Computed values

r²SCAN+U predicts that Cs3K2Co2F12 (Pm) has a formation enthalpy of -2.62 eV/atom.

r²SCAN predicts that titanium(IV) nitride (C2/m) has a calculated smallest valence-to-conduction band separation at the same k-point of 0.68 eV.

r²SCAN predicts that NaWN2 (P63/mmc) has a formation enthalpy of -0.54 eV/atom.

r²SCAN+DMFT on the frontier bands at 600 K, paramagnetic gives vanadium dioxide (P4/nmm) (bands: r2scan, kelvin: 600) a paramagnetic DMFT energy gap in a low-energy model of the frontier bands of 2.4 eV, a screened local moment along a single axis in paramagnetic frontier-band DMFT of 1 μB and an instantaneous local magnetic moment along one axis from DMFT on the frontier bands of 0.99 μB. When VO2 (monoclinic M1, P21/c) is measured, the band gap is 0.6 eV.